First-principles data

Q: What does HSE06 hybrid DFT give for SrTiN2 (#129)?
A: The calculated minimum direct band gap is 1.96 eV and the calculated electronic band gap Eg with SOC included is 1.94 eV.
Measurements on SrTiN2 (P4/nmm) find a band gap of 1.63 eV (polycrystal, optical absorption edge).

Task: estimate the HSE06 hybrid DFT result for Tb(CN2)F (#63) (remark: 4f levels left out).
Answer: calculated minimum direct band gap 4.09 eV and calculated electronic band gap Eg with SOC included 4.07 eV

Task: estimate the HSE06 hybrid DFT result for NaGeSbTe3 (#156).
Answer: calculated minimum direct band gap 1.36 eV and calculated electronic band gap Eg with SOC included 0.79 eV

Q: What does r2SCAN+rVV10 give for InAsSe3 (#36)?
A: The calculated minimum direct band gap is 1.42 eV.

Q: What does HSEsol give for Bi12GeO20 (I23)?
A: The calculated minimum direct band gap is 3.94 eV, the calculated electronic band gap Eg with SOC included is 3.25 eV, the D_calc is 9.42 g cm⁻³ and the E_hull (compound itself excluded from the hull) is -16 meV/atom.
In experiments on it, the optical gap is 3.0 eV (absorption edge, approximate) and the density is 9.2 g/cm³ (cubic, single crystal).

Q: What does HSE06 hybrid DFT give for rhombohedral Sb2Te3 (R-3m)?
A: The calculated minimum direct band gap is 0.44 eV and the calculated electronic band gap Eg with SOC included is 0.00 eV.
Experiment gives it a band gap of 0.3 eV (tetradymite, 298 K).

Task: estimate the HSE06 hybrid DFT result for ZnSiAsP (#24).
Answer: calculated minimum direct band gap 1.85 eV

Q: What does HSE06 hybrid DFT give for AgInGeSe4 (I-4)?
A: The calculated minimum direct band gap is 1.87 eV and the calculated electronic band gap Eg with SOC included is 1.75 eV.
Experimentally, AgInGeSe4 (tetragonal) has a band gap of 1.58 eV.

Task: estimate the HSE06 hybrid DFT result for Mg2Cd2TeSe3 (#5).
Answer: calculated minimum direct band gap 2.34 eV

Q: What does HSE06 hybrid DFT give for HfTiO4 (#18)?
A: The calculated minimum direct band gap is 4.37 eV.

Task: estimate the HSE06 hybrid DFT result for Y3GaO6 (Cmc21).
Answer: calculated minimum direct band gap 5.57 eV and calculated electronic band gap Eg with SOC included 5.44 eV
Measurements on it find a band gap of 5.49 eV (powder, UV-visible absorption).

Q: What does HSE06 hybrid DFT give for Ba2Ca(BO3)2 (#12)?
A: The calculated minimum direct band gap is 5.89 eV.

Task: estimate the HSE06 hybrid DFT result for TlGeS2 (#62).
Answer: calculated minimum direct band gap 2.35 eV and calculated electronic band gap Eg with SOC included 2.18 eV

Task: estimate the HSE06 hybrid DFT result for MgHg2Te2S (#36).
Answer: calculated minimum direct band gap 1.20 eV and calculated electronic band gap Eg with SOC included 1.03 eV

Q: What does HSE06 hybrid DFT give for α-Cd3P2?
A: The calculated minimum direct band gap is 0.67 eV.
In the lab, Cd3P2 (P42/nmc) shows a band gap of 0.55 eV (tetragonal, low (cryogenic) temperature).

Q: What does HSE06 hybrid DFT give for Ca2Si5N8 (Cc)?
A: The calculated minimum direct band gap is 4.89 eV, the D_calc is 3.07 g cm⁻³ and the E_hull (compound itself excluded from the hull) is -44 meV/atom.

Task: estimate the HSE06 hybrid DFT result for SbAsS3 (#62).
Answer: calculated minimum direct band gap 2.06 eV and calculated electronic band gap Eg with SOC included 1.92 eV
Experimentally, SbAsS3 (amorphous) has an optical gap of 1.87 eV (film, 298 K, indirect allowed Tauc fit, after 532 nm laser illumination, optical transmission).

Q: What does HSE06 hybrid DFT give for Ge2Te3 (#163)?
A: The calculated minimum direct band gap is 1.16 eV and the calculated electronic band gap Eg with SOC included is 0.89 eV.

Task: estimate the DFT (PBEsol) result for SrZrO3 (Pnma).
Answer: calculated minimum direct band gap 3.79 eV

Q: What does HSE06 hybrid DFT give for Ni2V4O9 (#2)?
A: The calculated minimum direct band gap is 1.85 eV, the D_calc is 5.22 g cm⁻³ and the E_hull (compound itself excluded from the hull) is 17 meV/atom.

Task: estimate the HSE06 hybrid DFT result for LiIn(CN2)2 (Pbcn).
Answer: calculated minimum direct band gap 4.33 eV, calculated electronic band gap Eg with SOC included 4.30 eV, D_calc 3.50 g cm⁻³ and E_hull (compound itself excluded from the hull) 45 meV/atom

Q: What does HSE06 hybrid DFT give for MgCdBr4 (#12)?
A: The calculated minimum direct band gap is 4.62 eV, the D_calc is 3.85 g cm⁻³ and the E_hull (compound itself excluded from the hull) is 6 meV/atom.

Q: What does HSE06 hybrid DFT give for CuSnF6 (P-1)?
A: The calculated minimum direct band gap is 4.69 eV.

Task: estimate the HSE06 hybrid DFT result for ordered inverse spinel Zn2SnO4 (#95).
Answer: calculated minimum direct band gap 3.25 eV and calculated electronic band gap Eg with SOC included 3.25 eV

Task: estimate the HSE06 hybrid DFT result for GaGeO3 (#162).
Answer: calculated minimum direct band gap 3.97 eV and calculated electronic band gap Eg with SOC included 3.87 eV

Task: estimate the HSE06 hybrid DFT result for HoCrO4Cl (#12) (remark: 4f levels left out).
Answer: calculated minimum direct band gap 2.75 eV and calculated electronic band gap Eg with SOC included 2.39 eV

Q: What does DFT (PBEsol) give for MgGeAs2 (I-42d)?
A: The calculated minimum direct band gap is 0.69 eV.

Task: estimate the HSE06 hybrid DFT result for ScInTe3 (#36).
Answer: calculated minimum direct band gap 1.22 eV

Task: estimate the HSE06 hybrid DFT result for Rb3TaO4 (Pnma).
Answer: calculated minimum direct band gap 5.19 eV

Task: estimate the HSE06 hybrid DFT result for K4TeO4 (P-1).
Answer: calculated minimum direct band gap 3.16 eV and calculated electronic band gap Eg with SOC included 3.09 eV

Task: estimate the HSE06 hybrid DFT result for alpha-NbO2 (I41/a).
Answer: calculated minimum direct band gap 1.64 eV and calculated electronic band gap Eg with SOC included 1.50 eV
In experiments on NbO2 (I41/a), the band gap is 0.88 eV.

Task: estimate the HSE06+D3 result for Cs2NbSeBr5 (#107).
Answer: calculated minimum direct band gap 2.26 eV, calculated electronic band gap Eg with SOC included 2.11 eV, D_calc 4.73 g cm⁻³ and E_hull (compound itself excluded from the hull) 29 meV/atom